DFT results

ScInBiO$_{2}$ (space group I4mm, No. 107), +2.4% biaxial strain in the (001) plane, other dimensions held | rMS-RPBEl | electronic density of states near the Fermi level (within about 0.2 eV): 0.235 states/eV per atom | E$_{strained}$ − E$_{unstrained}$: 10.84 meV per atom | avg. in-plane stress (+ = tension): 4.096 GPa
ZrSi2-type HfGe$_{2}$, +2% uniaxial strain along [001] | MACE-MPA-0 (machine-learned potential) | average volume per atom: 18.0 Å³/atom; vs measured: unstrained HfGe2 (Cmcm): volume 18.03 Å³/atom (diffraction)
BeZnS$_{2}$ (space group P$\bar{4}$m2, No. 115), +1.5% uniaxial strain along [001] | PET-OMat-S (machine-learned potential) | average volume per atom: 17.3 Å³/atom
BTe (space group P$\bar{3}$m1, No. 164) | LDA | calculated direct band gap: 2.476 eV
Na$_{2}$AgCl$_{3}$ (space group Immm, No. 71) | PET-OMat-S+D3(BJ) (machine-learned potential) | formation energy per atom: -1.58 eV atom⁻¹
ordered Na$_{0.8}$K$_{0.2}$H (space group R$\bar{3}$m, No. 166) | r2SCAN | hole effective mass (harmonic mean over directions): 1.934 m_e
HfNiP (space group P63/mmc) | HSE06 | calculated band gap: 0.00 eV
CoPdGe$_{4}$ (space group R$\bar{3}$m, No. 166), -2% biaxial strain in the (0001) plane | r2SCAN (remark: doubtful) | E$_{strained}$ − E$_{unstrained}$: 0.706 meV per atom
Hf$_{3}$Te$_{2}$ (space group I4/mmm, No. 139), +1.5% biaxial strain in the (001) plane | r2SCAN | electronic density of states near the Fermi level (within about 0.2 eV): 0.474 states/eV per atom
Mg3Ir2ZnSi2 (space group P3m1) | r2SCAN | average volume per atom: 16.0 Å³/atom
YSc2AlInN5 (space group Cm) | PBEsol | ε(0): 71.4
NiP$_{2}$O$_{6}$ (space group C2/m, No. 12) | HSE06 | calculated band gap: 5.31 eV